## L10 PtV, using the PtMn cell parameters
PBEsol results
electronic DOS in a window of about ±0.4 eV centered on the Fermi energy: 0.976 states/eV per atom

## C₂CaF₆O₆S₂ in R3̄, under biaxial strain of +1.2% in the (0001) plane
r²SCAN+D3(BJ) results
remark: doubtful: the pseudopotential, basis or grid may have caused an error
unit-cell edge length a: 5.303 Å
unit cell dimension c: 30.95 Å
crystal density: 2.235 g/cc
experiment: unstrained C2CaF6O6S2 (R-3): a = 5.605 Å (synchrotron X-ray powder diffraction)